Computed values

1. (311)-oriented Cu surface in No. 225, surface relaxed with 1×1 periodicity, 16.2 Å slab terminated at a 1.08 Å interplanar gap: r²SCAN work function φ 4.41 eV [expt.: work function 4.42 eV ((311) face)]
2. Si, substitutional Sb dopant, charge +1, atom: Si with 3 Si at 2.35 Å and 1 Sb at 2.56 Å, 2.6 Å from the defect: r2SCAN ΔSCF (remark: such values missed their lab check; one k-point can split like atoms by about 0.3 eV; the frozen core may make Si's shifts 10 to 20% too large) ΔE_B(Si 2p) relative to the perfect crystal 0.59 eV, Si 2p BE shift due to initial-state effects, relative to the perfect lattice 0.64 eV, screening contribution to the Si 2p binding-energy shift with respect to the pristine crystal -0.05 eV
3. alpha-quartz SiO2, Ga-on-Si substitution, charge state -1: r²SCAN (remark: such values missed their lab check; the frozen core may make Si's shifts 10 to 20% too large) mean initial-state Si 2p binding energy shift of 4 atoms at 3.1 Å from the defect centre, relative to the pristine crystal -1.31 eV
4. CH2C(C)CH2* dissociation into CH2CC* + CH2* on the nitrogen-terminated (10-11) surface of ε-TaN: r2SCAN+rVV10//rev-vdW-DF2 (remark: not checked against measurements) energy of reaction with all species adsorbed separately -0.82 eV
5. gas-phase reaction TaH(OMe)4 → Ta(OMe)3 + MeOH: ωB97M-V//PBE0-D3(BJ) (remark: not checked against measurements; the saddle lies below the separated products) enthalpy of activation at 298 K (one step) 233.1 kJ/mol, one-step Gibbs energy of the transition state relative to the reactants at 298 K and 1 bar 231 kJ/mol, one-step Gibbs energy of the transition state relative to the reactants at 500 K and 1 bar 229 kJ/mol, one-step Gibbs energy of the transition state relative to the reactants at 700 K and 1 bar 229 kJ/mol
6. Sr-doped tetragonal (P42/nmc) Hf0.5Zr0.5O2 with Sr on 6.25% of cation sites and compensating vacancies on 3.12% of O sites, Hf15Zr15Sr2O62 SQS supercell, one configuration, matched to the polar phase's (111) plane at 0% biaxial strain, own lowest-energy orientation: HSE06 on r2SCAN+rVV10 geometries (remark: not checked against measurements; the tetragonal cell is distorted, and is tetragonal only on average) calculated band gap (counting any defect levels) 5.60 eV
7. the gas-phase reaction Zr(NMe2)3(NEtMe) → Zr(NMe2)2(NEtMe) + NMe2: a collision-limit estimate on PBE0-D3(BJ) (remark: not checked against measurements) log10 of an upper bound on the high-pressure rate constant in s⁻¹ at 200 °C -18.9, log10 of an upper bound on the high-pressure rate constant in s⁻¹ at 300 °C -12.1, log10 of an upper bound on the high-pressure rate constant in s⁻¹ at 400 °C -7.3
8. the gas-phase dissociative ionization e⁻ + W(CO)4(SMe2) → W(CO)3(SMe2)⁺ + CO + 2 e⁻: B2GP-PLYP-D3(BJ)//ωB97X-D3(BJ) (remark: not checked against measurements) reaction threshold energy from thermochemistry at 0 K 9.37 eV
9. clean m-ZrO2(-111), N atom (in C6H18HfN3; bonded to 2 C and Hf) of the adsorbed product of the step Hf(NMe2)4 → Hf(NMe2)3* + NMe2*, adsorbed at an areal density of 0.75/nm²: r2SCAN ΔSCF on r2SCAN+rVV10 geometries (remark: not checked against measurements; the product may have lower forms) N 1s BE shift from N attached to 2 C and one Hf in TDMAHf vapor -0.20 eV, initial-state term of ΔE_B(N 1s), referenced to N coordinated to 2 C and Hf in the free Hf(NMe₂)₄ molecule 0.80 eV, electronic relaxation contribution to the nitrogen 1s core-electron binding energy shift relative to N bound to 2 C and Hf in gas-phase Hf[N(CH3)2]4 -1.00 eV
10. gaseous ZnMeI, name: iodo(methyl)zinc: ωB97M-V//ωB97X-D3(BJ) (remark: not checked against measurements; probably a little low, as the bonds to iodine come out too short) vertical detachment energy of the anion 1.40 eV
11. alpha-Al2O3 in No. 167, C–F defect pair (C_Al–F_O), charge 0, atom: O with 1 C at 1.52 Å and 3 Al at 1.95 to 2.10 Å, 1.5 Å from the defect: r2SCAN ΔSCF (remark: such values missed their lab check) ΔE_B(O 1s) relative to the perfect crystal 0.81 eV, O 1s BE shift due to initial-state effects, relative to the perfect lattice 1.30 eV, screening contribution to the O 1s binding-energy shift with respect to the pristine crystal -0.49 eV
12. 4H-SiC in No. 186, Ge-on-Si substitution, 4H polytype, charge 0, on the Si site with 4 C at 1.89 to 1.90 Å, atom: Si with 4 C at 1.87 to 1.90 Å, 3.1 Å from the defect: r²SCAN Si Bader charge q (ground state) 2.77 e, Δq_Bader(Si) relative to the pristine bulk 0.01 e
13. IrAl intermetallic in No. 221, suspended 0.81 nm diameter [111]-oriented nanowire, 20 atoms per unit cell, composition Al10Ir10, T = 300 K, transport along the wire axis: PBEsol + non-self-consistent spin-orbit coupling on rescaled r2SCAN geometries (remark: not checked against measurements) ballistic-limit conductance (chemical potential shift Δμ = -0.2 eV) 3.14 G₀, ballistic-limit conductance (chemical potential shift Δμ = -0.1 eV) 2.79 G₀, ballistic-limit conductance (chemical potential shift Δμ = +0.1 eV) 2.87 G₀, ballistic-limit conductance (chemical potential shift Δμ = +0.2 eV) 1.75 G₀
14. aqueous half-reaction [MoCl5(H2O)] + e⁻ ⇌ [MoCl5(H2O)]⁻: LC-ωPBE-D3(BJ)/SMD//B3LYP-D4 with no outer waters and a literature proton hydration energy (remark: the same calculation in ωB97M-V/SMD missed its lab check; the method's mean absolute error on like measurements is 0.44 V) E° vs SHE 2.02 V
15. Ti5Si3 (titanium silicide) in No. 193, interstitial Ti: PBEsol (remark: the same calculation in r2SCAN missed its lab check on diffusion in compounds; its lowest form is Ti on Si's site plus Si interstitial) migration energy E_m (∥ c) 0.60 eV, c-axis diffusion activation energy Q, E_f + E_m, stoichiometric composition at 300 °C 3.05 eV, migration barrier along the c axis relative to the lowest metastable state on the path 0.43 eV
16. amorphous-phase InGaZnO4, O atom (bonded to 1 In and 2 Ga at 1.88 to 2.21 Å), defect-free quenched configuration #2: HSE06 on r2SCAN geometries (remark: such values missed their lab check; a learned potential made the glass) nuclear quadrupole coupling constant C_Q of ¹⁷O 3.30 MHz
17. the aqueous oxidation of the Si-Ge bond of Si(SiH3)2(OH)-GeH3 (a cluster model of SiGe) by peracetic acid, 3 further explicit waters, etchant at 1 mol/L, multistep oxidation: ωB97M-V/SMD//B3LYP-D4 (remark: this method missed its lab check) E_elec(RC) rel. to isolated reactants -42.5 kJ/mol, electronic energy of TS1 (Si–O bond formation and 2 H transfers) relative to the separated reactants 19.0 kJ/mol, ΔE_el(separated reactants → intermediate adduct) 12.5 kJ/mol, electronic energy of the second transition state relative to the separated reactants (Ge-O forms, Si-Ge breaks and O-O breaks) 24.9 kJ/mol, electronic energy of the product complex relative to the isolated reactants -493.3 kJ/mol
18. clean Si0.75Ge0.25(001)-2×1, band of the Si-H stretch of SiH bonded to Ge and two Si (one mode per cell) at the reacting site after the step SiH4(g) → SiH3* + H* (at the two atoms of one dimer (bare Si and bare Si)), cell area 2.4 nm²: PBEsol (remark: the product may have lower forms) average length of the stretching bonds 1.508 Å
19. amorphous Ga-Zn mixed oxide with a molar Ga-to-Zn ratio of 5:1, interstitial H (charge 0; with a neutral H atom or a hole on O): r²SCAN (remark: not checked against measurements; a learned potential made the glass; such forms are almost never the stable ones) square root of the second central moment of the full In, Ga and H EPR hyperfine pattern (mean over 5 sites) 20.8 mT, minimum standard deviation of the full EPR spectrum due to In, Ga and H hyperfine coupling among 5 sites 19.6 mT, greatest overall electron spin resonance rms line width due to In, Ga and H hyperfine structure among 5 sites 21.4 mT, spread in overall ESR rms width from combined In, Ga and H hfs (1σ over 5 sites) 0.7 mT
20. perovskite compound BaZrO3, (001) film, 0% epitaxial strain, I4/mcm structure, pseudocubic cell with a ≤ b: PBEsol on r2SCAN+rVV10 geometries (remark: this method missed its lab check; its symmetry isn't settled) electronic contribution to the permittivity along a 4.93, ε_∞ along b 4.93, high-frequency dielectric constant along c 4.94
21. wurtzite AlN with Dy on 33.3% of the cation sites, stress-free, one quasi-random Al32Dy16N48 cell, lowest unconstrained path found for polarization reversal in 48 formula units: LDA (remark: not checked against measurements) energy barrier for polarization reversal 37.6 meV per formula unit
22. W(110), with half a layer of O in threefold hollows (2×1), band of the antisymmetric W-O stretch of O bonded to three W (the higher in wavenumber of 2 such; 8 modes per cell), cell area 1.1 nm²: PBEsol (remark: such values missed their lab check in r2SCAN+rVV10) ω_harm (intensity-weighted mean) 435 cm⁻¹
23. aqueous half-reaction [Sn(C6H4O2)(OH)2(H2O)2] + 2 H⁺ + 2 e⁻ ⇌ [Sn(C6H4O2)(H2O)2] + 2 H2O, ligand, in any protonation state: catecholate: PBE0-D3(BJ)/SMD//B3LYP-D4 with 12 explicit outer waters (remark: the method's mean absolute error on like measurements is 0.19 V) E° vs SHE 0.18 V
24. amorphous HfO2 with 6.7×10¹⁴ OH/cm², reaction C4H10N* + H2O → BuNH2 + OH* at a full inhibitor layer of butylamine (bound by BuNH2 + OH* → C4H10N* + H2O; 4.2 per nm²), 1.19 nm² supercell: ωB97M-V//r2SCAN+rVV10 (remark: r2SCAN+rVV10 missed its lab check on layers' densities and losses; one patch of a glass that a learned potential made) reaction energy from the separated reactants to the adsorbed products -0.74 eV, energy of the separated products relative to the separated reactants 0.00 eV, desorption energy E_des of the gas-phase product 0.74 eV